## Sn2Ge3SSe4 in R3m
PET-OMat-S (machine-learned potential) results
second-order elastic constant C44: 24.66 GPa
Poisson's ratio (Voigt–Reuss–Hill average): 0.266
speed of sound (longitudinal, polycrystalline): 3.310 km s⁻¹
polycrystalline transverse sound velocity: 1.870 km s⁻¹
θD from the mean sound velocity: 211.6 K

## Hf2Sn2O in P4/mmm
MACE-MPA-0 (machine-learned potential) results
second-order elastic constant C44: 31.68 GPa
Poisson's ratio (Voigt–Reuss–Hill average): 0.346
speed of sound (longitudinal, polycrystalline): 3.823 km s⁻¹
polycrystalline transverse sound velocity: 1.855 km s⁻¹
θD from the mean sound velocity: 227.8 K

## B₅N₂P₂Sb in R3m, #160
PET-OMat-S (machine-learned potential) results
second-order elastic constant C44: 89.12 GPa
Poisson's ratio (Voigt–Reuss–Hill average): 0.372

## ThOHCl in R-3m
SevenNet-0+D3(BJ) (machine-learned potential) results
second-order elastic constant C44: 4.33 GPa
Poisson's ratio (Voigt–Reuss–Hill average): 0.298

## Ir₂MoTa in I4̄m2, #119
MACE-MPA-0 (machine-learned potential) results
second-order elastic constant C44: 129.1 GPa
Poisson's ratio (Voigt–Reuss–Hill average): 0.334
speed of sound (longitudinal, polycrystalline): 4.868 km s⁻¹
polycrystalline transverse sound velocity: 2.428 km s⁻¹
θD from the mean sound velocity: 324.7 K

## CdO₆PbTe in P312, #149
SevenNet-l3i5 (machine-learned potential) results
second-order elastic constant C44: 24.40 GPa
Poisson's ratio (Voigt–Reuss–Hill average): 0.337
speed of sound (longitudinal, polycrystalline): 4.478 km s⁻¹
polycrystalline transverse sound velocity: 2.221 km s⁻¹
θD from the mean sound velocity: 306.6 K

## MgSc2ZrO6 in R3
SevenNet-0 (machine-learned potential) results
second-order elastic constant C44: 71.11 GPa
Poisson's ratio (Voigt–Reuss–Hill average): 0.307
speed of sound (longitudinal, polycrystalline): 7.730 km s⁻¹
polycrystalline transverse sound velocity: 4.082 km s⁻¹
θD from the mean sound velocity: 593.7 K

## BeZn3S4 in P3m1
PET-OMAD-S+D3(BJ) (machine-learned potential) results
second-order elastic constant C44: 32.57 GPa
Poisson's ratio (Voigt–Reuss–Hill average): 0.308
speed of sound (longitudinal, polycrystalline): 5.852 km s⁻¹
polycrystalline transverse sound velocity: 3.081 km s⁻¹
θD from the mean sound velocity: 395.2 K

## AlHfSi in P6̄2m, #189
PET-OMAD-S (machine-learned potential) results
second-order elastic constant C44: 68.29 GPa
Poisson's ratio (Voigt–Reuss–Hill average): 0.289
speed of sound (longitudinal, polycrystalline): 5.122 km s⁻¹
polycrystalline transverse sound velocity: 2.790 km s⁻¹
θD from the mean sound velocity: 366.4 K

## CaCu₂P₂ in P3̄m1, #164
PET-OMAD-S (machine-learned potential) results
second-order elastic constant C44: 36.32 GPa
Poisson's ratio (Voigt–Reuss–Hill average): 0.313
speed of sound (longitudinal, polycrystalline): 5.307 km s⁻¹
polycrystalline transverse sound velocity: 2.768 km s⁻¹
θD from the mean sound velocity: 359.8 K

## Ga₂P₂Sr in R3̄m, #166
PET-OMat-S (machine-learned potential) results
second-order elastic constant C44: 44.62 GPa
Poisson's ratio (Voigt–Reuss–Hill average): 0.205
speed of sound (longitudinal, polycrystalline): 5.352 km s⁻¹
polycrystalline transverse sound velocity: 3.259 km s⁻¹
θD from the mean sound velocity: 377.4 K

## Co₂Ge₂TiZn in P3̄m1, #164
MACE-MPA-0 (machine-learned potential) results
second-order elastic constant C44: 43.04 GPa
Poisson's ratio (Voigt–Reuss–Hill average): 0.371
speed of sound (longitudinal, polycrystalline): 5.056 km s⁻¹
polycrystalline transverse sound velocity: 2.292 km s⁻¹
θD from the mean sound velocity: 323.7 K

## CaS₃Sn₂ in I4/mmm, #139
PET-OMAD-S (machine-learned potential) results
second-order elastic constant C44: 10.30 GPa
Poisson's ratio (Voigt–Reuss–Hill average): 0.312
speed of sound (longitudinal, polycrystalline): 4.560 km s⁻¹
polycrystalline transverse sound velocity: 2.386 km s⁻¹
θD from the mean sound velocity: 277.8 K

## SnZnZr₄ in I422, #97
PET-OMat-S (machine-learned potential) results
second-order elastic constant C44: 62.86 GPa
Poisson's ratio (Voigt–Reuss–Hill average): 0.293
speed of sound (longitudinal, polycrystalline): 4.847 km s⁻¹
polycrystalline transverse sound velocity: 2.623 km s⁻¹
θD from the mean sound velocity: 312.3 K

## Ag₃FO₄Se in P4̄3m, #215
HISS results
second-order elastic constant C44: 8.97 GPa
Poisson's ratio (Voigt–Reuss–Hill average): 0.451
speed of sound (longitudinal, polycrystalline): 3.420 km s⁻¹
polycrystalline transverse sound velocity: 1.025 km s⁻¹
θD from the mean sound velocity: 141.0 K

## AgCuGa2 in I4/mmm
DFT (PBEsol) results
second-order elastic constant C44: -12.10 GPa
orientationally averaged unscreened plasma frequency: 9.308 eV
Drude ħω_p (ab-plane component): 9.597 eV
intraband plasma frequency ωp (E ∥ c): 8.704 eV
directionally averaged resistivity–mean free path product: 7.139 10⁻¹⁶ Ω m²
ρλ figure of merit for basal-plane transport: 6.705 10⁻¹⁶ Ω m²

## chalcopyrite BeGeN₂
PET-OMat-S (machine-learned potential) results
second-order elastic constant C44: 183.8 GPa
Poisson's ratio (Voigt–Reuss–Hill average): 0.207
speed of sound (longitudinal, polycrystalline): 8.803 km s⁻¹
polycrystalline transverse sound velocity: 5.353 km s⁻¹
θD from the mean sound velocity: 833.7 K

## GaNTi₂ in R3̄m, #166
PET-OMat-S (machine-learned potential) results
second-order elastic constant C44: 79.91 GPa
Poisson's ratio (Voigt–Reuss–Hill average): 0.257
speed of sound (longitudinal, polycrystalline): 6.686 km s⁻¹
polycrystalline transverse sound velocity: 3.825 km s⁻¹
θD from the mean sound velocity: 535.5 K

## Cu₃Hf₂Sc in P4/mmm, #123
PET-OMAD-S (machine-learned potential) results
second-order elastic constant C44: 51.87 GPa
Poisson's ratio (Voigt–Reuss–Hill average): 0.357

## Bi₂Ca₂CsRb in P4mm, #99
PET-MAD-S 1.6 (machine-learned potential) results
second-order elastic constant C44: 7.03 GPa
Poisson's ratio (Voigt–Reuss–Hill average): 0.226
speed of sound (longitudinal, polycrystalline): 2.564 km s⁻¹
polycrystalline transverse sound velocity: 1.526 km s⁻¹
θD from the mean sound velocity: 142.3 K

## Ba₂H₄Pt in I4/mmm, #139
PET-OMat-S (machine-learned potential) results
second-order elastic constant C44: 5.31 GPa
Poisson's ratio (Voigt–Reuss–Hill average): 0.355
speed of sound (longitudinal, polycrystalline): 2.804 km s⁻¹
polycrystalline transverse sound velocity: 1.328 km s⁻¹
θD from the mean sound velocity: 169.9 K

## Ag₂BaNi₃ in P6/mmm, #191
MACE-MPA-0 (machine-learned potential) results
second-order elastic constant C44: 34.44 GPa
Poisson's ratio (Voigt–Reuss–Hill average): 0.314
speed of sound (longitudinal, polycrystalline): 3.892 km s⁻¹
polycrystalline transverse sound velocity: 2.028 km s⁻¹
θD from the mean sound velocity: 254.9 K

## Hg₄S₃Se₃Zn₂ in P3m1, #156
MACE-MPA-0 (machine-learned potential) results
second-order elastic constant C44: 12.76 GPa
Poisson's ratio (Voigt–Reuss–Hill average): 0.356
speed of sound (longitudinal, polycrystalline): 3.145 km s⁻¹
polycrystalline transverse sound velocity: 1.487 km s⁻¹
θD from the mean sound velocity: 167.1 K

## rubidium dibromoiodide in P6₃/mmc, #194
HSE06 hybrid DFT results
second-order elastic constant C44: 0.22 GPa

## VFe4AlSn2 in R-3m
PET-OMat-S (machine-learned potential) results
second-order elastic constant C44: 78.44 GPa
Poisson's ratio (Voigt–Reuss–Hill average): 0.302
speed of sound (longitudinal, polycrystalline): 5.912 km s⁻¹
polycrystalline transverse sound velocity: 3.150 km s⁻¹
θD from the mean sound velocity: 442.4 K

## Ru3AlNi2 in P3m1
HSE06 hybrid DFT results
second-order elastic constant C44: 99.65 GPa
Poisson's ratio (Voigt–Reuss–Hill average): 0.289
speed of sound (longitudinal, polycrystalline): 6.466 km s⁻¹
polycrystalline transverse sound velocity: 3.522 km s⁻¹
θD from the mean sound velocity: 503.8 K

## AsGaSiTe in P3m1, #156
rev-vdW-DF2 results
second-order elastic constant C44: 14.17 GPa
Poisson's ratio (Voigt–Reuss–Hill average): 0.231

## Sc3InAl2N6 in P-3m1
PET-OMAD-S (machine-learned potential) results
second-order elastic constant C44: 109.0 GPa
Poisson's ratio (Voigt–Reuss–Hill average): 0.254
speed of sound (longitudinal, polycrystalline): 8.676 km s⁻¹
polycrystalline transverse sound velocity: 4.986 km s⁻¹
θD from the mean sound velocity: 754.4 K

## BeLi₂SnTe₄ in I4̄, #82
MACE-MPA-0 (machine-learned potential) results
second-order elastic constant C44: 20.18 GPa
Poisson's ratio (Voigt–Reuss–Hill average): 0.298
speed of sound (longitudinal, polycrystalline): 3.237 km s⁻¹
polycrystalline transverse sound velocity: 1.737 km s⁻¹
θD from the mean sound velocity: 186.3 K

## Al₂Ru in I4/mmm, #139
r2SCAN meta-GGA results
second-order elastic constant C44: 183.0 GPa
Poisson's ratio (Voigt–Reuss–Hill average): 0.203
speed of sound (longitudinal, polycrystalline): 7.664 km s⁻¹
polycrystalline transverse sound velocity: 4.679 km s⁻¹
θD from the mean sound velocity: 642.9 K
experimental value: Al2Ru (orthorhombic TiSi2 type, Fddd): Debye temperature = 520 K (ceramic, from elastic constants, ultrasonic pulse echo)

## AsF₃O₄Sn₃ in R3, #146
SevenNet-l3i5 (machine-learned potential) results
second-order elastic constant C44: 3.49 GPa
Poisson's ratio (Voigt–Reuss–Hill average): 0.279
speed of sound (longitudinal, polycrystalline): 1.763 km s⁻¹
polycrystalline transverse sound velocity: 0.977 km s⁻¹
θD from the mean sound velocity: 119.0 K

## PtW₄ in R3̄m, #166
PET-MAD-S 1.6 (machine-learned potential) results
second-order elastic constant C44: 90.97 GPa
Poisson's ratio (Voigt–Reuss–Hill average): 0.344
speed of sound (longitudinal, polycrystalline): 4.584 km s⁻¹
polycrystalline transverse sound velocity: 2.234 km s⁻¹
θD from the mean sound velocity: 297.7 K